First-principles data

Within r2SCAN+rVV10 shifted to the HSE06 gap, C24H16Cd2N14O6 (#2) is found to have a 589 nm refractive index along an indicatrix axis inclined at 41° to a of 1.63, a 589 nm refractive index for polarization 23° off the c-axis of 2.06 and an index of refraction at 589 nm along a principal axis tilted 43° from b of 2.22.
TlAgTeBr6 (P312) was studied in r2SCAN shifted to the HSE06 gap+SOC, where its refractive index at 589 nm (E ⊥ c) equals 2.70 and its refractive index at 589 nm for light polarized along c equals 2.63.
CoRb2Se2 (#72) was studied in r2SCAN+rVV10 shifted to the HSE06 gap, where its refractive index n along [100] at λ = 589 nm equals 1.98, its b-axis refractive index at 589 nm equals 1.99 and its refractive index at 589 nm for light polarized along c equals 2.17.
Within r2SCAN+rVV10 shifted to the HSE06 gap, HgCu2I4 (#111) is found to have a refractive index at 589 nm (E ⊥ c) of 2.66 and a refractive index at 589 nm for light polarized along c of 2.75. In the lab, HgCu2I4 (I-42m) shows a refractive index of 2.168 (film, at 1064 nm).
Within r2SCAN+rVV10 shifted to the HSE06 gap, HgTl3K3Br8 (#166) is found to have a refractive index at 589 nm (E ⊥ c) of 1.92 and a refractive index at 589 nm for light polarized along c of 1.97.
Within r2SCAN shifted to the HSE06 gap, Tl2Sn2Si2O7 (P-3m1) is found to have a refractive index at 589 nm (E ⊥ c) of 2.21 and a refractive index at 589 nm for light polarized along c of 2.10.
UHgI6 (#2) was studied in r2SCAN+rVV10 shifted to the HSE06 gap, where its 589 nm refractive index along an indicatrix axis inclined at 58° to a equals 2.21, its 589 nm refractive index for polarization 31° off the c-axis equals 2.36 and its 589 nm refractive index along an indicatrix axis inclined at 44° to a equals 2.55.
Within r2SCAN+rVV10 shifted to the HSE06 gap, RbTlGeSe2S (C2/m) is found to have a b-axis refractive index at 589 nm of 2.52, a 589 nm refractive index for polarization 8° off the c-axis of 2.67 and a n(589 nm) nearly ⊥ bc of 2.78.
Al2S3 (#12) was studied in r2SCAN shifted to the HSE06 gap, where its refractive index (589 nm, nearly ⊥ ab plane) equals 2.54, its b-axis refractive index at 589 nm equals 2.58 and its 589 nm refractive index along an indicatrix axis inclined at 10° to a equals 2.59.
Within r2SCAN+rVV10 shifted to the HSE06 gap, CaC8O4F4·4H2O (#11) is found to have a n(589 nm) nearly ⊥ bc of 1.54, a 589 nm refractive index for polarization 4° off the c-axis of 1.78 and a b-axis refractive index at 589 nm of 1.81.
PuNaK2F6 (#14) was studied in r2SCAN shifted to the HSE06 gap, where its 589 nm refractive index for polarization 9° off the c-axis equals 1.44, its b-axis refractive index at 589 nm equals 1.45 and its n(589 nm) nearly ⊥ bc equals 1.45.
HgC4N3H5Cl2 (P21/m) was studied in r2SCAN+rVV10 shifted to the HSE06 gap, where its 589 nm refractive index along an indicatrix axis inclined at 17° to a equals 1.78, its b-axis refractive index at 589 nm equals 1.96 and its 589 nm refractive index for polarization 11° off the c-axis equals 2.03.
MnMgGe2O6 (#15) was studied in r2SCAN+U shifted to the HSE06 gap, where its index of refraction at 589 nm along a principal axis tilted 5° from b equals 1.83, its 589 nm refractive index along an indicatrix axis inclined at 33° to a equals 1.83 and its 589 nm refractive index for polarization 45° off the c-axis equals 1.86.
Within r2SCAN shifted to the HSE06 gap, Ga2MgSiAs4 (#121) is found to have a refractive index at 589 nm (E ⊥ c) of 3.58 and a refractive index at 589 nm for light polarized along c of 3.73.
Within r2SCAN shifted to the HSE06 gap, Ca7TaSi2N9 (P21/m) is found to have a 589 nm refractive index for polarization 20° off the c-axis of 2.28, a 589 nm refractive index along an indicatrix axis inclined at 18° to a of 2.33 and a b-axis refractive index at 589 nm of 2.36.
Within r2SCAN+U shifted to the HSE06 gap, Y2TiVO6 (P21/c) is found to have a 589 nm refractive index along an indicatrix axis inclined at 22° to a of 3.24, a 589 nm refractive index for polarization 56° off the c-axis of 3.23 and a b-axis refractive index at 589 nm of 3.65.